[PBEsol] BiK₂SbTe₄ in C2/m: lowest ω_opt(Γ) (< 0 if imaginary) = 44.80 1/cm
[MACE-MPA-0 (machine-learned potential)] Ge₇Pb₃Sn₂ in P3m1 (remark: without LO-TO splitting): highest optical phonon frequency at Γ = 237 1/cm
[HSE06@PBE] BeS₂Zn in P3m1, +1.5% equibiaxial strain in (0001): theoretical minimum vertical band gap = 4.263 eV
[PBE] AgIn in P-6m2: volume = 21.4 A^3/atom
[PBE] Hf₂O₈TiZr in Pmm2: theoretical bandgap energy = 2.71 eV
[r²SCAN] WC-type MoN in P-6m2, +3% biaxial strain in the (0001) plane: density of states within about 0.2 eV of the Fermi energy = 0.551 states/eV per atom, mean Fermi velocity ⟨vF⟩ = 6.092 10⁵ m/s
[GLLB-SC] Ga3PAs2 in Cm: theoretical minimum vertical band gap = 1.177 eV
[LDA] Al₃In₂N₈Sc₃ in Cm, Cm chemical order, 50% hetero-pairs: theoretical minimum vertical band gap = 1.562 eV
[vdW-DF2] As₂Ga₅P₃ in R3m, under biaxial strain of -2.25% in the (0001) plane, other dimensions fixed: total energy per atom referenced to zero strain = 11.40 meV per atom, mean in-plane stress (negative in compression) = -3.567 GPa
[HSE06@PBE] Ge2BiSbS5 in Cm, -1.5% uniaxial strain along [001]: theoretical minimum vertical band gap = 0.744 eV
[WC] fcc Cd, external pressure of 8 GPa: theoretical bandgap energy = 0.00 eV; vs experiment: Cd (P63/mmc) at ambient pressure: band gap 0 eV (a metal, no gap)
[LDA] zinc-blende BP (remark: without LO-TO splitting): highest optical phonon frequency at Γ = 827 1/cm; vs experiment: highest zone-centre phonon 794 cm⁻¹ (zinc blende, 300 K, Raman scattering)